Simulation summary

K2TlCuCl6 (space group I4/m, No. 87) by hybrid DFT (HSE06) -> calculated E_gap 0.00 eV
Ag2Al2GeS6 (space group C2/m, No. 12) by DFT (r2SCAN) -> electron effective mass for density of states calculations 1.3 m_e, effective density of states for electrons at T = 300 K 3.8e+19 per cm³, energy of the next conduction band above the lowest one 1.71 eV, hole effective mass 0.87 m_e, m*_DOS,h 2.8 m_e, 300 K effective density of valence-band states NV 1.2e+20 per cm³
C10H11N3O2 (space group P-1, No. 2) by hybrid DFT (HSE06) -> calculated Eg (direct) 2.60 eV, bandgap calculated with spin–orbit coupling (SOC) 2.54 eV
La8RhSb2 (space group C2/m, No. 12) by DFT (r2SCAN) -> volume 34.2 Å3/atom
ZrIn2 (space group I41/amd) by DFT (r2SCAN) -> interband imaginary permittivity ε″ at 3 eV 18, interband imaginary permittivity ε″ at 5 eV 12
epsilon-Cu3Sn (space group Pmmn) by DFT (r2SCAN) -> shear modulus G 45.4 GPa, Young's modulus of elasticity 121 GPa, Poisson's ratio σ 0.34, D_calc 9.16 g/cc, bulk modulus B 123 GPa, universal anisotropy index (5G_V/GR + KV/KR − 6) 0.40 [measured: shear modulus 41.69 GPa (293 K, from Young's modulus and Poisson's ratio measured in compression), Young's modulus 108.3 GPa (293 K, static compression test), Poisson's ratio 0.33 (orthorhombic Cu3Ti type), density 8.9 g/cm³ (orthorhombic Cu3Ti type), bulk modulus 113.8 GPa (ultrasonic pulse-echo)]
Ta3InC (space group Cmcm, No. 63) by DFT (r2SCAN) -> average QTAIM atomic volume of Ta 16.1 Å³, average QTAIM atomic volume of In 20.9 Å³, average QTAIM atomic volume of C 11.2 Å³
CaCuAgSi2 (space group I-4m2, No. 119) by DFT (r2SCAN) -> formation energy -0.33 eV atom⁻¹